DFT results

α-PbO2-type TiO$_{2}$ by DFT-HSE06 => volume per atom 10.1 Å³/atom [experiment: TiO2 (P42/mnm): volume 10.39 Å³/atom (300 K, diffraction)]
InGaSe$_{3}$ (P2$_{1}$/m, No. 11) by rVV10 => volume per atom 28.3 Å³/atom